Computed values

At the HSE06@PBE level, a sheet of epsilon-GaTe (1L nanosheet) shows a calculated smallest direct gap of 2.520 eV. In experiments on GaTe (P63/mmc), the smallest direct gap is 1.45 eV (film, optical transmission). At the PET-OMAD-S (machine-learned potential) level, the (11-20) facet of ordered InP₀.₅Sb₀.₅ (R3m) (t_film = 4.4 Å) shows a surface formation energy of 0.41 J/m2. According to PBE, the (010) facet of ordered PtGe₀.₅Si₀.₅ (P2₁/m) (t_film = 3.7 Å) has a mean nearest-neighbour (NN) spacing of 2.469 Å, a slab thickness d between the centres of the outermost atoms of 2.991 Å and a minimum atomic pair distance r_min of 2.436 Å. At the r²SCAN level, Ag₄BC₃ (P-6m2) (remark: doubtful: the cell and its end members may not have kept one structure) shows a mixing energy relative to AgB and AgC in the P63/mmc structure of -55.09 meV/atom. According to r²SCAN, the (11-20) facet of AgBaAs (P6₃/mmc) (t_film = 9.0 Å) has a surface formation energy of 0.77 J/m2. According to PBE+D3(BJ), Sn substituting for Al (site 2 of 4) in Al4Se3S (P3m1) (1 in 16) has a lattice parameter along the a axis of 3.698 Å, a lattice parameter c of 16.15 Å, an average nearest-neighbor distance at the 4-coordinate dopant site of 2.590 Å and a change in cell volume per atom of 0.138 %. At the PBE level, WVN₂ (P-6m2) shows a calculated band-gap energy of 0.00 eV. According to PBEsol, Zr3Si3N8 (Pm) has a mean bond length at the Zr site for 4-fold coordination of 2.041 Å. At the revPBE level, a neutral missing Cu atom in Rh₂CuS₄ (I4₁/amd) (28-atom supercell, referenced to the pure elements) (remark: doubtful: it includes the strain energy of another functional's geometry) shows a formation enthalpy of 1.28 eV. At the SCAN level, Cl on the Br site (13-fold site) in Pb₂CO₃Br₂ (P4/mbm) (1 of 8 replaced) shows a calculated maximum bandgap in the neighbourhood of the Fermi energy of 3.244 eV and a calculated energy gap between occupied and unoccupied states of 3.244 eV. At the r²SCAN level, Sn on the As site in cubic BAs (F-43m) (1 of 27 replaced) shows a calculated maximum bandgap in the neighbourhood of the Fermi energy of 1.142 eV and a calculated energy gap between occupied and unoccupied states of 0.000 eV. As measured, undoped BAs (zincblende, F-43m) has a band gap of 1.82 eV. According to PW91, a (001) film of AlAs (~8 Å thick, outermost Al replaced by Ga) has an electron work function of 4.78 eV. At the PBE level, Ga on the Sc site in rock salt ScN (Fm-3m) (1 of 16 replaced) shows a substitutional energy of 4.35 eV. According to LDA, the (11-20) facet of SnPbSSe (R3m) (t_film = 6.3 Å) has an electron affinity χ of 4.11 eV. According to PBE, the (010) facet of Hg₂CdMg₂S₂Te₃ (Cm) (t_film = 8.7 Å) has a calculated smallest direct gap of 1.692 eV. At the PBEsol level, MnS (I4/mmm) shows a mean atomic volume of 15.1 A^3/atom. Experiment gives MnS (F-43m) a volume of 21.95 Å³/atom (diffraction). At the PET-OMAD-S (machine-learned potential) level, rock-salt NbC (Fm-3m) shows a mean atomic volume of 11.0 A^3/atom. Measurements on NbC (Fm-3m) find a volume of 11.16 Å³/atom (diffraction). According to PET-OMat-S (machine-learned potential), HfGeSn₄N₈ (Pm) has a ΔHf of -0.07 eV per atom. At the r²SCAN level, ZrN (P6₃/mmc) shows a lattice parameter along the a axis of 3.186 Å and a lattice parameter c of 5.490 Å. According to PBE+D3(BJ), ordered In₀.₂₅Ga₀.₇₅Se (P3m1) has a lattice parameter along the a axis of 3.830 Å, a lattice parameter c of 16.29 Å, a density ρ of 5.132 g/cm^3, a mean nearest-neighbour (NN) spacing of 2.516 Å and a mean bond length at the In site for 4-fold coordination of 2.614 Å. According to PBEsol, the (001) facet of CrB (Cmcm) (t_film = 4.3 Å) has an electron work function of 4.75 eV. In experiments on CrB (Cmcm), the work function is 3.03 eV (298 K). According to PBEsol, a neutral missing O atom (next to 1 Ir and 1 Mo) in MoIrO₅ (Amm2) (biaxial ε∥ = +1.2%, (001) plane in the ordered lattice's basis, cell size 28 atoms, μi at pure-element values) has a formation enthalpy of 3.49 eV. According to HSE06, TiHf₂ZrO₈ (C222) (remark: doubtful: it includes the strain energy of another functional's geometry) has a mixing energy relative to ZrTi₃O₈ and ZrHf₃O₈ in the C222 structure of 11.39 meV/atom. At the SevenNet-0 (machine-learned potential) level, the (100) surface of Sn2SSe (Pmn21) (6.2 Å film) shows a surface formation energy of 0.31 J/m2. According to PBE, the (111) surface of MgCd3 (Pm-3m) (7.7 Å film) has a mean nearest-neighbour (NN) spacing of 3.148 Å, a slab thickness d between the centres of the outermost atoms of 5.544 Å and a minimum atomic pair distance r_min of 3.144 Å. At the PBE level, the (100) facet of tetragonal MoO₂ (t_film = 7.0 Å) shows a mean nearest-neighbour (NN) spacing of 1.944 Å, a slab thickness d between the centres of the outermost atoms of 6.653 Å and a minimum atomic pair distance r_min of 1.919 Å. According to PBEsol, a (001) film of SiO₂ (≈9-Å-thick layer) has an ionization potential of 8.07 eV. At the HSE06@PBE level, the (001) surface of diamond cubic Si (Fd-3m) (8.2 Å film, hydrogen-capped) shows a calculated band-gap energy of 2.14 eV. In experiments on bulk Si (diamond cubic, Fd-3m), the band gap is 1.12 eV (300 K, absorptance spectroscopy with Tauc analysis). According to PBE, TiHfGeSi₃ (C2) has a minimum atomic pair distance r_min of 2.601 Å. According to HSE06, a (001) film of PbS (about 15 Å thick, with Sn for the outermost Pb) has a calculated smallest direct gap of 0.947 eV. At the LDA level, the (11-20) surface of millerite (NiS) (R3m) (9.4 Å film) shows a surface formation energy of 1.05 J/m2. At the PET-OMAD-S (machine-learned potential) level, a neutral Sb vacancy (next to 1 Se and 5 Te) in a sheet of Sb4SeTe5 (20-atom cell, from the pure elements) shows a formation enthalpy of 1.31 eV.